Q: What does AM05 give for CeNaP₂Se₆ in P2₁/c?
A: The net magnetic moment is 0.10 μB per atom.

Q: What does revPBE give for rock salt MgS?
A: The bulk modulus is 70 GPa.
Experimentally, MgS (Fm-3m) has a bulk modulus of 78.9 GPa (powder, high-pressure equation of state).

Task: estimate the PBE0 result for calcite-type CdCO₃.
Answer: lattice constant a 4.938 Å and lattice constant c 16.481 Å
In the lab, it shows a = 4.92, c = 16.295 Å (powder XRD).

Task: estimate the PBE+D3 result for CdDyCsSe₃ in Cmcm.
Answer: lattice constant a 4.226 Å, lattice constant b 15.869 Å and lattice constant c 11.015 Å
When it is measured, a = 4.242, b = 15.827, c = 11.083 Å (153 K, diffraction, on the paper's own axes).

Q: What does B3LYP give for InCsCl₃ in I4/m?
A: The volume is 36.1 Å³ per atom.

Q: What does SCAN give for CdYCsSe₃ in Cmcm?
A: The lattice constant a is 4.266 Å, the lattice constant b is 16.076 Å and the lattice constant c is 11.136 Å.
Experimentally, CdYCsSe3 (Cmcm) has a = 4.239, b = 15.819, c = 11.064 Å (153 K, diffraction, on the paper's own axes).

Task: estimate the BEEF-vdW result for smithsonite (ZnCO₃).
Answer: lattice constant a 4.728 Å and lattice constant c 15.362 Å
When it is measured, a = 4.66, c = 15.02 Å (smithsonite).

Task: estimate the BLYP result for rock-salt YbS in Fm-3m.
Answer: bulk modulus 53 GPa
Experiment gives it a bulk modulus of 74 GPa.

Q: What does revPBE give for spinel MoAg₂O₄ (remark: without LO-TO splitting)?
A: The highest zone-center phonon frequency is 830 cm⁻¹.
Measurements on it find a highest zone-centre phonon of 872 cm⁻¹ (powder, 295 K, micro-Raman).

Task: estimate the revPBE result for zinc blende ZnS.
Answer: electronic permittivity 5.84
When it is measured, the electronic permittivity is 5.2 (sphalerite).

Q: What does PBEsol, at 300 K with vibrations, on the crystal relaxed again in that give for Ti2InC in P63/mmc?
A: The volume is 14.8 Å³ per atom.

Task: estimate the optB86b-vdW result for fcc Ca in Fm-3m.
Answer: volume 40.6 Å³ per atom
In the lab, it shows a volume of 43.34 Å³/atom (diffraction).

Q: What does r2SCANh give for C15 Laves phase Ir₂Ce?
A: The formation energy is -0.89 eV per atom.

Q: What does optB86b-vdW give for zircon-type VHoO₄?
A: The elastic constant C33 is 316 GPa, the elastic constant C44 is 47.0 GPa and the elastic constant C66 is 18.0 GPa.
Measurements on it find a C33 of 310.5 GPa, a C44 of 48.5 GPa and a C66 of 16.1 GPa.

Q: What does DD-RSH-CAM with spin-orbit coupling give for BiKSe₂ in R3̄m (structure from r2SCAN with the rVV10 vdW correction)?
A: The theoretical least direct gap is 1.70 eV.
When BiKSe2 (alloy, Fm-3m) is measured, the band gap is 0.84 eV (diffuse reflectance).

Task: estimate the BEEF-vdW result for calcite CaCO₃.
Answer: bulk modulus 70 GPa
Experiment gives it a bulk modulus of 76.8 GPa (calcite, isotropic polycrystal average).

Task: estimate the RPA result for Fe₃Y in R3̄m (at the r²SCAN equilibrium geometry).
Answer: cohesive energy 4.32 eV per atom

Task: estimate the r2SCAN+D4 result for Zn₃P₂S₈ in P4̄n2.
Answer: volume 21.0 Å³ per atom
Measurements on Zn3P2S8 (P-4n2) find a volume of 21.31 Å³/atom (diffraction).

Task: estimate the revPBE result for Ta in Im3̄m.
Answer: elastic constant C33 257 GPa, elastic constant C44 75.3 GPa and elastic constant C66 75.3 GPa
As measured, Ta (Im-3m) has a C44 of 82.5 GPa (single crystal).

Q: What does optB88-vdW give for scheelite-type PbWO4 in I41/a?
A: The bulk modulus is 73 GPa.
In the lab, PbWO4 (I41/a) shows a bulk modulus of 67 GPa.

Q: What does HSE06 give for A15 Cr₃Si (remark: in the listed cell's axes, as a mean over any domains of the calculated R-3c structure)?
A: The elastic constant C11 is 175 GPa, the elastic constant C12 is 57.5 GPa, the elastic constant C13 is 57.5 GPa, the elastic constant C33 is 175 GPa, the elastic constant C44 is 82.6 GPa and the elastic constant C66 is 82.6 GPa.
In the lab, it shows a C11 of 415.5 GPa (single crystal, ultrasonic wave speeds), a C12 of 98.7 GPa and a C44 of 128.7 GPa (single crystal, ultrasonic wave speeds).

Q: What does r2SCAN+D4 give for Ga₂BaGe₂O₈ in P2₁/c?
A: The lattice constant a is 8.794 Å, the lattice constant b is 9.920 Å, the lattice constant c is 9.287 Å and the cell angle β is 90.28 degrees.

Q: What does MS2 give for tetragonal PdS?
A: The lattice constant a is 6.455 Å and the lattice constant c is 6.643 Å.
Experiment gives it a = 6.429, c = 6.611 Å (tetragonal, single crystal, X-ray diffraction).

Task: estimate the mTASK result for ZnCaOS in P6₃mc (at the r²SCAN equilibrium geometry).
Answer: theoretical least direct gap 4.90 eV
In the lab, it shows an optical gap of 4.5 eV (the peak of the host exciton's band, not its onset, at 10 K, by luminescence excitation spectroscopy, on a powder).